Computed values

Li2SrTa2O7 (space group I4/mmm) by PBEsol → volume per atom 11.8 A^3/atom; vs experimental value: volume = 11.83 Å³/atom (diffraction)
C15 ZrFe2 (space group Fd-3m) by PBEsol → volume per atom 13.8 A^3/atom; vs experimental value: volume = 14.83 Å³/atom (diffraction)